formula & space group & system & functional & remark & result & observed \\
\hline
Pt-Al compound Pt₂Al₃ & P-3m1, trigonal & - & r2SCAN-L & - & cell parameter a 4.214 Å; c 5.226 Å & a = 4.207, c = 5.173 Å (Ni2Al3 type, powder XRD with LaB6 standard) \\
chalcopyrite CuGaSe₂ & I-42d, tetragonal & - & revPBE & - & C33 78.0 GPa; C44 37.6 GPa; C66 37.8 GPa & - \\
yttrium gallium oxide Y₃Ga₅O₁₂ & Ia-3d, cubic & - & DFT (r2SCAN) & - & bulk modulus 174 GPa & bulk modulus 175 GPa (garnet, single crystal, from measured elastic constants, Brillouin scattering) \\
jeppeite (K2Ti6O13) & C2/m & - & rVV10 & - & cell parameter a 15.719 Å; unit-cell parameter b 3.815 Å; c 9.254 Å; lattice parameter β 99.77 deg & - \\
rubidium copper chloride Rb₂CuCl₄ & Cmce, orthorhombic & - & DFT-PBEsol & - & volume per atom 27.4 Å3/atom & volume 28.70 Å³/atom (diffraction) \\
D019 Mg₀.₇₅Cd₀.₂₅ & - & - & revPBE & - & volume per atom 22.6 Å3/atom & - \\
hexagonal PtPb & - & - & r2SCAN+D3 & - & cell parameter a 4.293 Å; c 5.496 Å & a = 4.25, c = 5.46 Å (NiAs type (B8)) \\
rock-salt RbF & Fm-3m & on the r2SCAN structure & mTASK & - & calculated smallest direct gap 10.70 eV & band gap 10.4 eV \\
chalcopyrite CuAlSe₂ & - & - & revPBE+D3 & - & E_f -0.51 eV per atom & - \\
corundum-type V₂O₃ & R-3c, rhombohedral & - & hybrid DFT (HSE06) & - & spin magnetic moment μ_S on the vanadium atom 1.48 μ_B & ordered moment 1.2 μB (for V) \\
half-Heusler HfPtSn & - & - & vdW-DF-cx & - & E_f -0.96 eV per atom & - \\
γ-LiAlO₂ & - & - & AM05 & - & calculated smallest direct gap 4.74 eV & - \\
Bi12GeO20 & I23 & - & PBE0 & - & cell parameter a 10.209 Å & a = 10.146 Å (single crystal) \\
wolframite-type ZnWO₄ & - & - & r2SCAN+D3 & the highest of several in any direction & ω_LO(Γ) 901 cm⁻¹ & - \\
Zn4Si2O7(OH)2·H2O & Imm2 & - & hybrid DFT (HSE06) & - & bulk modulus 84 GPa & bulk modulus 74.2 GPa (hemimorphite, single crystal, 298 K, adiabatic, Hashin-Shtrikman average from single-crystal moduli, Brillouin spectroscopy) \\
potassium boride KB₆ & Pm-3m, cubic & - & DFT (r2SCAN) & - & E_f -0.08 eV per atom & - \\
antifluorite Na₂Se & - & structure relaxed with r2SCAN+rVV10 & CAM-B3LYP & - & calculated bandgap energy 5.68 eV & - \\
scheelite-type PbWO₄ & I4₁/a, tetragonal & - & optB86b-vdW & - & calculated smallest direct gap 3.35 eV & band gap 3.9 eV (scheelite) \\
beta-MgMoO4 & C2/m & - & vdW-DF3-opt2 & - & cell parameter a 10.315 Å; unit-cell parameter b 9.307 Å; c 7.059 Å; lattice parameter β 107.02 deg & - \\
NaInSe2 & R-3m & - & DFT-PBE & - & c 21.165 Å & a = 3.972, c = 20.89 Å (CsCl2I type) \\
Nd₄InSbS₉ & P4₃2₁2, tetragonal & geometry optimized with r2SCAN & hybrid DFT (HSE06) & 4f levels left out & calculated smallest direct gap 3.12 eV & - \\
wurtzite InN & - & - & rVV10 & without LO-TO splitting & highest Γ-point phonon frequency 532 cm⁻¹ & InN (F-43m): highest zone-centre phonon 457 cm⁻¹ (film, Raman scattering) \\
tetragonal WSi2 & I4/mmm & - & DFT-PBE & - & cell parameter a 3.229 Å; c 7.865 Å & a = 3.211 Å (tetragonal) \\
Sc-Pb compound Sc₅Pb₃ & P6₃/mcm, hexagonal & - & vdW-DF2 & - & volume per atom 26.0 Å3/atom & volume 23.90 Å³/atom (diffraction) \\